Calculated properties

| Formula | Space group | Case | Theory | Result | measured |
|---|---|---|---|---|---|
| Ge1 La2 Ni4 Sb3(201) surface | P$\bar{4}$m2 | no spin | DFT (r2SCAN) | E$_{surf}$ 1.10 J/m^2 | - |
| RbV5Se8 | C2/m | - | r²SCAN+rVV10 | E$_{form}$ -1.08 eV atom⁻¹ | - |
| K1 Mg4 O12 P3 | Pnnm | - | hybrid DFT (HSE06) | calculated energy gap 7.00 eV | - |
| Na1 Sb1 Te2 | R$\bar{3}$m | - | hybrid DFT (HSE06) | calculated minimum direct band gap 1.47 eV; calculated E$_g$ (with SOC) 0.96 eV | Na1 Sb1 Te2 (alloy, Fm-3m): band gap 0.47 eV |
| KSnTe2 | I4/mcm | - | DFT (r2SCAN) | ρ 4.85 g/cm³; energy relative to competing phases 38 meV per atom; cohesion energy 2.82 eV atom⁻¹; electronic DOS g(E$_F$) 0.25 per eV per atom | - |
| Cu1 Nb1 O3 | C2/m | W substituting for Cu | the study of a defect (r²SCAN, against HSE06's band edges) | defect formation energy E$_f$ (E$_F$ at midgap, most favorable chemical potentials) 5.15 eV | - |
| Cd2 Cu1 O8 P2 | P2$_1$/c | - | r²SCAN+U | largest atom-resolved magnetic moment 0.75 μB; magnetization 0.00 T; energy advantage of parallel spin alignment over the best alternative arrangement -5 meV per magnetic atom | - |
| Ba5 Nb5 O17 | Immm | - | DFT (r2SCAN) | ρ 6.02 g/cm³; energy relative to competing phases 9 meV per atom; cohesion energy 6.52 eV atom⁻¹; electronic DOS g(E$_F$) 0.10 per eV per atom | - |
| Ba1 Sb2 Se4 | P2$_1$/c | - | hybrid DFT (HSE06) | calculated energy gap 1.73 eV | - |
| AlAsO3 | Pnma | - | rev-vdW-DF2 | E$_{form}$ -2.07 eV atom⁻¹ | - |
| Al2 S5 Zn2 | C2 | neutral Zn monovacancy | DFT (r2SCAN) | change in total supercell magnetisation on introducing a vacancy 2 μB | - |
| Hf4 O32 Sr23 Ti1 | Cmmm | - | r²SCAN0 | ρ 5.39 g/cm³; energy relative to competing phases 50 meV per atom | - |